| Compound | Space group | Case | Method | Remark | Ionisation energy [eV] | measured |
|---|---|---|---|---|---|---|
| SnPtSSe₃ | #6 | sheet, number of layers: 2 | HSE06@PBE | doubtful | 6.0 | - |
| HfZrO4 | P21 | (001) surface, 15.9 Å film | DFT-PBEsol | - | 4.2 | - |
| Sb₂SSeTe | #160 | sheet, 1L nanosheet | PBE+D3(BJ) | doubtful | 5.8 | - |
| monoclinic aluminum niobate | - | (100) slab, 5.8 Å thick layer | DFT-PBE | - | 7.7 | - |
| MgCdSTe | #156 | (112̄0) slab, 6.5 Å thick layer | HSE06@PBE | - | 6.3 | - |
| WMo₃S₈ | #8 | sheet, 1L nanosheet | HSE06@PBE | - | 6.1 | - |
| NaLiAl2S4 | P3m1 | (11-20) surface, 9.6 Å film | DFT-PBEsol | - | 5.8 | - |
| SrBi₂O₆ | #162 | (112̄0) slab, 5.6 Å thick layer | DFT (r2SCAN) | - | 7.4 | - |
| Mg2STe | P3m1 | (11-20) surface, 8.6 Å film | DFT-PBEsol | - | 5.8 | - |
| 3R-tungsten disulfide | #160 | sheet, number of layers: 2 | DFT (LDA) | doubtful | 5.4 | WS2 (R3m): ionisation energy = 5.74 eV (film, 1 layer) |
| rock-salt lithium chloride | - | (110) slab, 10.7 Å thick layer | PBE+D3 | - | 6.8 | - |
| Al₂O₃ (alumina) | - | (0001) film, around 13 angstroms thick, outermost aluminum swapped out for gallium | DFT-PBEsol | - | 6.3 | - |